First-principles data

| Crystal | Symmetry | System | Method | Remark | Result | measured |
|---|---|---|---|---|---|---|
| tetragonal carbon ditelluride (CTe2) | P42/mnm | - | r2SCAN+D3(BJ) | - | me* 0.65 m_0 | - |
| rhombohedral Mg2Pb5Se2Te5 | R3m | +0.5% equibiaxial strain in (0001) | r²SCAN | - | volume 30.9 Å3/atom | - |
| orthorhombic InLa2Te | Imma | - | MACE-MPA-0 (machine-learned potential) | - | S-wave velocity of the polycrystalline material 1.573 km/s; Debye temperature from elastic wave velocities 160.3 K | - |
| tetragonal N2NbTi | P4/mmm | -1.6% equibiaxial strain in (001) | HSE06 | doubtful | strain energy Es 14.78 meV atom⁻¹ | - |
| orthorhombic Ba2HO3V | Immm | 12 GPa | PBEsol | doubtful: it relaxed to a cell whose proportions differ from the given one's by over 8% | maximum local spin moment 1.166 Bohr magnetons | - |
| rhombohedral BaO8Se2Tl2 | R-3m | - | HISS+SOC | doubtful | me* 1.20 m_0 | - |
| Co2Ni2AlSn | Pmc21 | - | PET-OMat-S (machine-learned potential) | - | shear modulus (VRH average) 51.73 GPa; VRH Young's modulus 139.6 GPa; Hill-averaged Poisson ratio 0.350; longitudinal wave velocity of the polycrystalline aggregate 5.199 km/s; S-wave velocity of the polycrystalline material 2.500 km/s; Debye temperature from elastic wave velocities 358.3 K | - |
| ZnTa4In5 | P4/mmm | - | LDA | doubtful: it includes the strain energy of another functional's geometry | ΔHf 0.23 eV per atom | - |
| UFe2In | Fm-3m | - | MS0 | doubtful | ΔHf 0.22 eV per atom | - |
| cubic InLiPd2 | Fm-3m | lattice fixed to that of ZrPd2In | rMS-RPBEl | - | density of states N(E) averaged over approximately EF ± 0.2 eV 0.466 states/eV per atom; mean magnitude of the group velocity on the Fermi surface 6.979 10⁵ m/s | - |
| monoclinic C7H8O | P21 | - | r2SCAN+D3(BJ) | - | hole conductivity effective mass (directional harmonic mean) 2.245 m_0 | - |
| VMoB3 | Amm2 | Amm2 order with 56% unlike pairs | HSE12s | - | density of states N(E) averaged over approximately EF ± 0.4 eV 0.294 states/eV per atom | - |
| monoclinic MoPtSe4 | C2/m | - | rev-vdW-DF2 | - | ΔHf -0.27 eV per atom | - |
| rhombohedral Hg3S2Se | R3m | - | PBEsol | - | shear modulus (VRH average) 14.97 GPa; VRH Young's modulus 41.26 GPa; C11 77.99 GPa; C12 49.55 GPa; C13 41.10 GPa; C33 89.39 GPa | - |
| trigonal O6PtSbTl | P312 | - | MACE-MPA-0 (machine-learned potential) | - | ΔHf -1.07 eV per atom | - |
| C6H18Cl2N2Pd | C2/m | - | r2SCAN+rVV10 | - | volume 9.2 Å3/atom | volume = 9.79 Å³/atom (diffraction) |